compound; symmetry; system; theory; remark; highest phonon wavenumber at q = 0 (without LO–TO splitting) [cm^-1]; lab value
Ga2AsBi; I-42d; -; optPBE-vdW; without LO-TO splitting; 228; -
triclinic tetrathiafulvalene (C6H4S4); -; 1 GPa; HSE06+D3(BJ); without LO-TO splitting; 3262; -
Pd8In2SnPbSb4; Cmmm; -; DFT (PBEsol); without LO-TO splitting; 189; -
Hf3Zr3NiSb2; P-62m; -; PET-OMat-S (machine-learned potential); without LO-TO splitting; 205; -
CClN; I4mm; 4 GPa; HSE06+D3; without LO-TO splitting; 2353; CClN (Pmmn) at ambient pressure: highest zone-centre phonon 2210 cm⁻¹ (polycrystal, 78 K, Raman)
Ni2CoAgIn2; Amm2; -; MACE-MPA-0 (machine-learned potential); without LO-TO splitting; 223; -
Ca8Pd; Fm-3m; -; PET-OMat-S (machine-learned potential); without LO-TO splitting; 198; -
VNi7; P-6m2; -; hybrid DFT (HSE06); "doubtful: a missing or small moment may come from starting with too little spin, or none; without LO-TO splitting"; 306; -
TiNi3Al5; Imm2; -; SevenNet-l3i5 (machine-learned potential); without LO-TO splitting; 326; -
LiAg3C4N4S4; P1; -; PET-OMAD-S (machine-learned potential); without LO-TO splitting; 2153; -
Mn2CoSi; I4/mmm; -; DFT (PBEsol); "doubtful; without LO-TO splitting"; 362; -
NiCu2Mn2O6; R3; -; PET-OMat-S+D3(BJ) (machine-learned potential); without LO-TO splitting; 496; -
V2MoCrN4; P-6m2; -; SevenNet-l3i5 (machine-learned potential); without LO-TO splitting; 809; -
Na2ScCrO4; P2/m; -; MACE-MPA-0 (machine-learned potential); without LO-TO splitting; 541; -
NiPdSi2O8; Imm2; -; PET-MAD-S 1.6 (machine-learned potential); without LO-TO splitting; 893; -
Hf3TaBi2As2; P3m1; -; DFT (PBEsol); without LO-TO splitting; 268; -
Mn2FeGe3; Cmmm; -; DFT (PBEsol); without LO-TO splitting; 320; -
C6H4BCl3N2Se; C2/m; 3 GPa; r2SCAN+D3(BJ); without LO-TO splitting; 3275; -
Mg2YSbO6; R3; -; SevenNet-l3i5 (machine-learned potential); without LO-TO splitting; 656; -
GdCr4C4; I4/m; -; SevenNet-0 (machine-learned potential); without LO-TO splitting; 654; -
TiAgSi2; P4/nmm; -; DFT (PBEsol); without LO-TO splitting; 322; -
BaRuPF; P4/nmm; -; DFT (PBEsol); without LO-TO splitting; 363; -
SrCu3InTe4; Ama2; -; SevenNet-l3i5 (machine-learned potential); without LO-TO splitting; 176; -
CaAg4P2; Cmmm; -; PET-MAD-S 1.6 (machine-learned potential); without LO-TO splitting; 355; -